Computed values

We ran SCAN on the neutral V$_\text{In}$ defect in In$_2$TeS$_4$ (space group I4/m, #87) (28-atom supercell, referenced to the pure elements) (remark: doubtful: it includes the strain energy of another functional's geometry) and found that its defect formation energy is 3.88 eV.

When BaRhO$_6$I (space group P312, #149) is calculated with SevenNet-l3i5 (machine-learned potential) (remark: without LO-TO splitting), the highest optical phonon frequency at Γ is 605 1/cm.

When KBaHgSb (space group F$\bar{4}$3m, #216) is calculated with r2SCANh, the computed maximum gap around the Fermi energy is 1.391 eV and the computed electronic gap between occupied and empty levels is 1.391 eV.

When K2BC3N3 (space group Fdd2) is calculated with DFT-PBEsol, the computed minimum vertical band gap is 2.426 eV.

Measurements on CeAgGe (P63mc) find an ordered moment of 1.6 μB (for Ce, neutron powder diffraction). When CeAgGe (space group P63mc) is calculated with PBEsol+SOC, the maximum atom-resolved spin moment is 0.757 μB and the maximum absolute m$_{orb}$ over all atomic sites is 0.619 μB.

When the neutral Pb$_\text{Zr}$ defect (7-fold site) in Zr$_5$Pb$_3$As (space group P6$_3$/mcm, #193) (36-atom supercell, referenced to the pure elements) is calculated with DFT-PBEsol, the defect formation energy is 2.97 eV.

We ran PBEsol+D3 on the Ge$_\text{Al}$ defect (next to 1 As and 3 P) in Ga$_5$Al$_2$P$_4$As$_3$ (space group R3m, #160) (1 of 6 replaced) and found that its computed maximum gap around the Fermi energy is 0.701 eV and its computed electronic gap between occupied and empty levels is 0.000 eV.

We ran DFT (r2SCAN) on the As$_\text{Si}$ defect (site 6 of 6) in PdSi$_3$P$_2$ (space group P1, #1) (1 of 18 replaced) and found that its substitution energy is 1.05 eV.